Computed values

rutile-type RuO2, biaxially strained by -1% in the (001) plane by GFN1-xTB (tight binding) => volume 10.4 Å³/atom [experimental value: unstrained RuO2 (P42/mnm): volume 10.45 Å³/atom (diffraction)]
L10 ZnPt, biaxially strained by -3.6% in the (001) plane by MACE-MPA-0 (machine-learned potential) (remark: without LO-TO splitting) => highest zone-center phonon 187 cm-1
SnHfPb2O6 (P4/mmm) by revTPSS => electron effective mass 0.27 m_e
NbTaO5 (Pm), (001) plane strained biaxially by +1.5%, remaining dimensions unchanged by GGA-PBEsol => mean distance to the nearest neighbour 1.946 Å, shortest distance from Nb to its first shell of neighbours 1.877 Å, longest distance from Nb to its first shell of neighbours 2.240 Å